When a (100)-oriented surface of tetragonal SrSi₂ (6.6 Å film) is calculated with rev-vdW-DF2, the work function is 3.69 eV. When a (111)-oriented surface of Pt (16.0 Å film) is calculated with DFT-PBE, the work function is 5.68 eV. Measurements on it find a work function of 5.7 eV (fcc, (111) face). When a (100)-oriented surface of AgIn [C2/m, No. 12] (7.2 Å film) is calculated with DFT-r2SCAN (remark: doubtful: the k-mesh, or the interpolation on it, may be too coarse), the work function is 4.29 eV. We ran DFT-PBEsol on a (110)-oriented surface of VPdNi [Imm2, No. 44] (8.6 Å film) and found that its work function is 4.72 eV.